Computed values

Mg3LaY2Ag3 in Amm2; DFT (PBEsol); calculated electronic band gap: 0.0 eV
AuC2GeMo4 in P-6m2; rev-vdW-DF2; heat of formation: 0.0 eV/atom
Cd2MnPN4 in Fmm2; MACE-MPA-0 (machine-learned potential); bulk modulus K: 153 GPa
RbHgTlCl6 in P312, on the lattice of CsHgTlCl6; PET-OMAD-S (machine-learned potential); C44: 3.06 GPa; Hill-averaged Poisson ratio: 0.362; speed of sound (longitudinal, polycrystalline): 2.034 km/s; polycrystalline shear wave velocity: 0.945 km/s; elastic Debye temperature θ_D: 97.49 K
ordered In0.75Ga0.25As0.5Sb0.5 in Pmm2, uniaxial [010] strain of -1%; r2SCAN meta-GGA; average volume per atom: 30 Å³ per atom
C4H5N3O2 in P1, uniaxial [100] strain of +1.5%; DFT-LDA; calculated direct gap E_g,dir: 2.253 eV
ordered Hf0.5Zr0.5CuGa in P-6m2, uniaxial [0001] strain of +1%; DFT-LDA; average volume per atom: 16 Å³ per atom
Al6Co3PtRu2 in P4/mmm; DFT-LDA; net spin moment: 0.0 μ_B/atom
As2La2O2PdZn in P-4m2; DFT (PBEsol); average volume per atom: 18 Å³ per atom
As2BGa2Sb in P3m1; DFT (PBEsol); G_H: 42.73 GPa; isotropic Young's modulus in the Voigt–Reuss–Hill (VRH) scheme: 107.8 GPa; C11: 130.2 GPa; C12: 49.17 GPa; C13: 35.62 GPa; C33: 181.7 GPa
Cu5Hg in P4/mmm; PET-MAD-S 1.6 (machine-learned potential) (remark: without LO-TO splitting); highest optical phonon frequency at Γ: 227 cm⁻¹
Zr2Ti2Zn in Cmmm, on the lattice of Zr2Ti2Ag; HSE06 hybrid DFT; N(E) within ~0.2 eV of E_F: 0.774 states/eV per atom
Mo2Co in I4/mcm; r2SCAN meta-GGA; N(E) within ~0.2 eV of E_F: 0.997 states/eV per atom
NbPdSi in Pnma; r2SCAN meta-GGA; largest Si–ligand distance in the first coordination shell: 2.757 angstrom
Al4Fe3Mn2 in P-3m1, at p = 4 GPa; r2SCAN meta-GGA; net spin moment: 1.4 μ_B/atom
AlB2-type Si2Y, uniaxial [0001] strain of -1%; SevenNet-l3i5 (machine-learned potential); energy difference ΔE with respect to the unstrained lattice: 0.678 meV/atom; tension-positive uniaxial stress: -1.122 GPa
PdPt3S8 in R-3m; rev-vdW-DF2; average volume per atom: 20 Å³ per atom
TaTiMn4B2 in Amm2, +1.6% uniaxial strain along [100]; CHGNet 0.3.0 (machine-learned potential) (remark: doubtful: it relaxed to a cell whose proportions differ from the given one's by over 8%); energy difference ΔE with respect to the unstrained lattice: 1.247 meV/atom; tension-positive uniaxial stress: 2.454 GPa
ordered Mo0.75W0.25Te2 in Imm2, +0.75% (010) biaxial strain; rev-vdW-DF2; harmonic average of the effective mass of holes over crystal directions: 1.413 m_e; energy difference ΔE with respect to the unstrained lattice: 1.246 meV/atom; average of the two in-plane principal stresses (tension taken as positive): 1.104 GPa
Ga3AlAsBi3 in Pmm2; HSE06 hybrid DFT; average volume per atom: 30 Å³ per atom
Co2Fe4Pd in I4mm; HSE06 hybrid DFT; net spin moment: 2.3 μ_B/atom
alpha-ThSi2-type CaSi2; v2-sregTM; N(E) within ~0.2 eV of E_F: 0.254 states/eV per atom
NiPt2 in P-3m1; r2SCAN+rVV10; calculated electronic band gap: 0.0 eV
Ga2La in P6/mmm, uniaxial [1-100] strain of -2%; r2SCAN meta-GGA; calculated electronic band gap: 0.0 eV [observed: unstrained Ga2La (P6/mmm): band gap 0 eV (a metal, no gap)]
Al6CuPt in P4/mmm, at p = 12 GPa; r2SCAN meta-GGA; average volume per atom: 14 Å³ per atom
Mn2V2O7 in C2/c; DFT (PBEsol); average volume per atom: 13 Å³ per atom [observed: Mn2V2O7 (C2/m): volume 12.85 Å³/atom (diffraction)]
Mo2Zr5 in I4/mmm, at the lattice parameters of Nb5Mo2; r2SCAN meta-GGA; average nearest-neighbor distance: 2.791 angstrom; Zr-site bond distance averaged over the first neighbor shell: 2.942 angstrom
ordered LaCuAl0.5Ga2.5 in Amm2, uniaxial [001] strain of +2.4%; r2SCAN meta-GGA; a-axis length: 6.020 angstrom; unit-cell parameter b: 6.021 angstrom; c-axis length: 10.64 angstrom; mass density: 6.721 g/cc; average nearest-neighbor distance: 2.602 angstrom; smallest first-neighbour distance of aluminum: 2.451 angstrom
Sn4Ti6Zr in R-3m, -1% (0001) biaxial strain; MS1; N(E) within ~0.4 eV of E_F: 0.969 states/eV per atom
CuMg3Si2Y3 in P-62m; PET-MAD-S 1.6 (machine-learned potential); G_H: 49.92 GPa; isotropic Young's modulus in the Voigt–Reuss–Hill (VRH) scheme: 119.5 GPa; C11: 123.5 GPa; C12: 21.71 GPa; C13: 48.92 GPa; C33: 106.8 GPa
Co5Mn3 in Pmm2, +4.5% (001) biaxial strain; DFT (PBEsol) (remark: doubtful); largest Co–ligand distance in the first coordination shell: 2.528 angstrom; lattice strain perpendicular to the (001) planes: -2.544 %
In2O4Sr3Te2 in R-3m, at p = 4.5 GPa; rVV10; average volume per atom: 19 Å³ per atom